First-principles data

When La2AuN (No. 194) is calculated with DFT (r2SCAN), the net magnetic moment μ is 0.2 μB per atom.
We ran DFT (r2SCAN) on Ti3RhPd2Si3 (No. 38) and found that its maximum on-site magnetic moment is 0.09 μB, its μ0M is 0.03 T, its magnitude of the spin polarisation of the Fermi-level density of states is 12 % and its energy of the lowest non-ferromagnetic order relative to the ferromagnetic state is 1 meV per magnetic atom.
When Na3Si5B3O16 (No. 4) is calculated with DD-r2SCANH, the DD-r2SCANH minimum direct gap minus fundamental gap is 0.00 eV.
We ran DFT (r2SCAN) on CaLa2TiO6 (P21/c) and found that its D_calc is 5.65 g/cm^3, its signed distance to the hull of all other phases (positive above) is 6 meV per atom and its cohesive energy (E_coh) is 6.75 eV per atom.
When NiPd2Te2 (No. 72) is calculated with DFT (r2SCAN), the formation enthalpy is -0.3 eV per atom.
When Li2SrSiS4 (I-42m) is calculated with DFT (r2SCAN), the formation enthalpy is -1.6 eV per atom.
When La2MgZn2 (Cmmm) is calculated with DFT (r2SCAN), the atomic volume is 26 Å³/atom.
We ran DFT (r2SCAN) on Sc2Ni6Be11 (No. 166) and found that its formation enthalpy is -0.3 eV per atom.
When beryllium sulfate (No. 7) is calculated with G0W0@r2SCAN, the lowest direct r2SCAN+G0W0 bandgap is 11.02 eV and the smallest vertical gap minus band gap by single-shot GW on r2SCAN orbitals is 0.21 eV.
When CuMnFeTe3 (No. 44) is calculated with DFT (r2SCAN), the D_calc is 5.52 g/cm^3, the signed distance to the hull of all other phases (positive above) is 97 meV per atom and the cohesive energy (E_coh) is 3.30 eV per atom.
We ran DFT-PBE on CrNiAs (No. 189) (no spin) and found that its D_calc is 8.18 g/cm^3, its cohesive energy (E_coh) is 4.04 eV per atom and its D(EF) is 1.31 per eV per atom.
When zirconium silicon telluride (No. 129) is calculated with DFT-PBE, the calculated band-gap energy is 0.0 eV.
We ran r2SCAN+rVV10 on Fr2HfI6 (Fm-3m) and found that its atomic volume is 44 Å³/atom.
We ran DFT (r2SCAN) on LiYTe2 (No. 62) and found that its net magnetic moment μ is 0.0 μB per atom.
We ran HSEsol on BaSrCdP2 (No. 36) and found that its calculated minimum direct band gap is 1.56 eV, its D_calc is 4.79 g/cm^3 and its signed distance to the hull of all other phases (positive above) is -25 meV per atom.
When TaCo3B2 (No. 191) is calculated with DFT (r2SCAN), the modulus of rigidity (G) is 181 GPa and the Young's modulus of elasticity is 453 GPa.
When Sr2CuFeO6 (No. 225) is calculated with r2SCAN+rVV10, the D_calc is 5.89 g/cm^3, the cohesive energy (E_coh) is 4.99 eV per atom and the D(EF) is 0.381 per eV per atom.
We ran DFT (r2SCAN) on Rb2NaLuF6 (No. 225) and found that its calculated band-gap energy is 6.5 eV.
When Sr2MnWO6 (P21/c) is calculated with r2SCAN+U, the net magnetic moment μ is 0.0 μB per atom.
When CoVF8 (No. 15) is calculated with r2SCAN+U, the atomic volume is 15 Å³/atom.
We ran hybrid DFT (HSE06) on Cs2PdBr5 (No. 63) and found that its calculated band-gap energy is 0.0 eV.
When rubidium copper trichloride (No. 60) is calculated with r2SCAN+rVV10, the D_calc is 3.44 g/cm^3, the signed distance to the hull of all other phases (positive above) is 16 meV per atom and the cohesive energy (E_coh) is 3.22 eV per atom.
When Li2S (P-62m) is calculated with DFT (r2SCAN), the D_calc is 1.78 g/cm^3, the signed distance to the hull of all other phases (positive above) is 73 meV per atom and the cohesive energy (E_coh) is 3.47 eV per atom. In experiments on Li2S (Fm-3m), the density is 1.66 g/cm³ and the cohesive energy is 3.59 eV per atom (heats of formation).
We ran r2SCAN+U on Cs2CaCrF6 (No. 139) and found that its formation enthalpy is -3.3 eV per atom.
When Ca2YRuO6 (No. 36) is calculated with DFT (r2SCAN) (remark: the magnetic order is undecided), the net magnetic moment μ is 0.0 μB per atom.
We ran DFT (r2SCAN) on LuHS2 (P21/m) and found that its net magnetic moment μ is 0.0 μB per atom.
When RbSe (No. 189) is calculated with DFT-PBE, the D_calc is 3.36 g/cm^3, the signed distance to the hull of all other phases (positive above) is -37 meV per atom and the cohesive energy (E_coh) is 2.64 eV per atom.
We ran DFT (r2SCAN) on Ti2ZnIn (No. 225) (remark: the magnetic order is undecided) and found that its maximum on-site magnetic moment is 0.40 μB, its μ0M is 0.16 T, its magnitude of the spin polarisation of the Fermi-level density of states is 53 % and its energy of the lowest non-ferromagnetic order relative to the ferromagnetic state is 4 meV per magnetic atom.
We ran DFT (r2SCAN) on CeW2B6 (Immm) and found that its formation enthalpy is -0.5 eV per atom.
We ran DFT (r2SCAN) on Ba2Cr3CoAs4 (C2/m) and found that its maximum on-site magnetic moment is 3.30 μB, its μ0M is 0.46 T and its magnitude of the spin polarisation of the Fermi-level density of states is 100 %.
When Cr3Si-type triniobium aluminide is calculated with DFT (r2SCAN), the bulk modulus B0 is 168 GPa. Experimentally, it has a bulk modulus of 177 GPa (powder).
When Ni2ZnB (No. 12) (no spin) is calculated with DFT (r2SCAN), the atomic volume is 10 Å³/atom.